First-principles data

SevenNet-0 (machine-learned potential) predicts that monoclinic Hf₃GeO₈ in #12 has a V/N of 12.0 Å³/atom.
PBEsol gives monoclinic Ru₂CSi in #4 a V/N of 11.9 Å³/atom.
PET-MAD-S 1.6 (machine-learned potential) gives SnSi5Ge3C3 in Pm a V/N of 16.4 Å³/atom.
PET-OMat-S (machine-learned potential) gives monoclinic diindium trioxide (In₂O₃) in #12 a V/N of 13.8 Å³/atom. In the lab, In2O3 (R-3c) shows a volume of 12.61 Å³/atom (diffraction).